In experiments on CO2 (Pa-3), the Poisson's ratio is 0.26 (80 K) and the bulk modulus is 6.35 GPa (150 K, adiabatic). In experiments on CO2 (solid, Pa-3), the Young's modulus is 13.12 GPa (80 K) and the density is 1.565 g/cm³ (193 K). Calculations on CO₂ in P4₂/mnm with r2SCAN+rVV10 yield a shear modulus of 5.6 GPa, a Young's modulus of 14.2 GPa, a Poisson ratio of 0.28, a density of 1.81 g/cm³, a hydrostatic bulk modulus of 10.6 GPa and a universal anisotropy index of 3.5.